First-principles data

Within HSE06@PBE, an ultrathin sheet of trigonal H2CdO2 in P-3m1, #164 (3-layer) is found to have an E_vac − E_CBM of 2.16 eV.

An ultrathin sheet of rhombohedral SnCdSSe in R3m, #160 (3-layer) was studied in HSE06@PBE (remark: doubtful), where its E_vac − E_CBM equals 4.47 eV.

An ultrathin sheet of trigonal WSSe in P-3m1, #164 (layer count 1) was studied in DFT (r2SCAN) (remark: doubtful), where its E_vac − E_CBM equals 4.00 eV.

Within DFT-PBE, the (11-20) surface plane of trigonal In2GaPAs2 in P3m1, #156 (8.4 Å thick) is found to have an E_vac − E_CBM of 4.01 eV.

Within DFT-PBEsol, a (11-20) thin film of ordered Hg0.4Zn0.6S (thickness: approx. 8 Å, indexing: ordered cell, substitution: Se for outermost S) is found to have an E_vac − E_CBM of 4.30 eV.

The (11-20) surface plane of trigonal B3As2Sb in P3m1, #156 (3.5 Å thick) was studied in HSEsol, where its E_vac − E_CBM equals 3.88 eV.

Within DFT-PBEsol, the (11-20) surface plane of trigonal LaYO3 (lanthanum yttrium oxide) in P3m1, #156 (7.6 Å thick) is found to have an E_vac − E_CBM of 1.33 eV.

Within HSE06@PBE, an ultrathin sheet of monoclinic Sb2SSeTe in Pm, #6 (layer count 1) (remark: doubtful) is found to have an E_vac − E_CBM of 4.17 eV.

The (11-20) surface of In5P3Sb2 in R3m (4.3 Å film) was studied in DFT-PBE, where its E_vac − E_CBM equals 3.62 eV.

The (001) surface plane of diamond cubic Si (H-passivated thin film, t = 8.2 Å) was studied in DFT-PBEsol, where its E_vac − E_CBM equals 3.75 eV.

Within HSE06@PBE, a (11-20) thin film of ordered In0.5Ga0.5N (thickness ≈ 8 Å, indices referred to the ordered cell) is found to have an E_vac − E_CBM of 4.29 eV.

An ultrathin sheet of PbSb2Te4 was studied in hybrid DFT (HSE06), where its E_vac − E_CBM equals 4.17 eV.

The (010) surface plane of monoclinic ordered In0.2Ga0.8P in Cm, #8 (7.8 Å thick) was studied in DFT-PBEsol, where its E_vac − E_CBM equals 4.17 eV.

An ultrathin sheet of ZrSe2 (zirconium selenide) was studied in HSE03, where its E_vac − E_CBM equals 5.03 eV.

An ultrathin sheet of trigonal ordered GaSe0.5S0.5 in P3m1, #156 (layer count 1) was studied in PBE+D3 (remark: doubtful), where its E_vac − E_CBM equals 3.59 eV.

In the lab, GaP (F-43m) shows an electron affinity of 3.8 eV. The (11-20) surface plane of wurtzite GaP (3.9 Å thick) was studied in HSE06@PBE, where its E_vac − E_CBM equals 3.53 eV.